Computed values

Within HSE06, Cu₂In₂SSe₃ (C2, no. 5) is found to have a theoretical E_g of 0.9 eV. Experimentally, CuInSe1.5S0.5 (alloy, I-42d) has a band gap of 1.1 eV (film, 295 K, optical transmission).
Within derived from Berry phases for the Born charges (r²SCAN+U), zircon gadolinium vanadate is found to have a largest principal value of Z*(V) of 4.92 e.
Within G₀W₀@r²SCAN, BiRhTe (P2₁3, no. 198) is found to have a N_v*K* (holes, G_0W_0) of 6.2, a single-shot GW effective mass of holes in the lightest direction of 0.41 m_e, a G₀W₀ quasiparticle hole mass in the direction of largest mass of 0.41 m_e, an assured hole complexity factor (G0W0) of 6.2 and an assured DOS mass m_d* for holes from G₀W₀ of 1.39 m_e.
GaO₆Sc₃ (R3̄, no. 148) was studied in r²SCAN, of the electrons alone, at long wavelengths, where its birefringence magnitude equals 0.015 and its index of refraction (n) equals 2.044.
Sc2Ni4Ga3 (R-3m) was studied in r²SCAN, where its density equals 6.92 g/cm3, its E_compound − E_competing phases equals 67 meV per atom, its cohesive energy (E_coh) equals 4.44 eV atom⁻¹ and its total DOS at the Fermi energy equals 0.47 per eV per atom.
The (101̄) surface plane of Ba₂O₁₀W₃ (C2/m, no. 12) was studied in r²SCAN, where its surface energy equals 0.8 J/m^2.
Within r²SCAN, silicon monoselenide (Pmna, no. 53) is found to have a formation energy per atom of -0.3 eV atom⁻¹.
The (110) surface of Cu8SiS6 (Pmn21) was studied in r²SCAN, where its surface energy equals 0.3 J/m^2.
Au₂Sc (I4/mmm, no. 139) was studied in r²SCAN, where its density equals 13.27 g/cm3, its E_compound − E_competing phases equals -94 meV per atom, its cohesive energy (E_coh) equals 4.50 eV atom⁻¹ and its total DOS at the Fermi energy equals 0.34 per eV per atom.
CuGa2AsTe2 (I-4m2) (temperature: 300, mass of: As, mass: 124.5) was studied in Boltzmann equation in r²SCAN+rVV10, with As's mass set to 124.5, where its relative coherence contribution to the lattice thermal conductivity at room temperature (BTE, r2SCAN, one element's mass changed) equals 0.52 %, its 4-phonon to total scattering rate ratio τ_4ph⁻¹/τ_tot⁻¹ for heat-carrying modes with one element's mass rescaled (phonon BTE, r2SCAN, 300 K) equals 15.1 %, its mean free path Λ_50 at which the normalized cumulative κ_lat reaches 0.5 (r²SCAN BTE, one element's mass modified, T = 300 K) equals 204.7 nm, its BTE-calculated LTC along the a axis at room temperature using r2SCAN with one element assigned a different mass equals 19.06 W/mK, its κ_L along b at room temperature (r2SCAN, phonon BTE, modified mass for one element) equals 19.06 W/mK and its c-axis lattice thermal conductivity at room temperature from the Boltzmann transport equation in r2SCAN with the atomic mass of one element altered equals 12.29 W/mK.
Within r²SCAN, AlGa₂InO₆ (Pna2₁, no. 33) is found to have an elastic shear modulus of 73.4 GPa and a Young's modulus of 194 GPa.
AgIn₂Mg (P4/mmm, no. 123) (spin-orbit: if heavy) was studied in anisotropic Eliashberg theory in r²SCAN, where its anisotropic Eliashberg Tc with the r2SCAN functional (incl. SOC correction, if any) equals 1.0 K.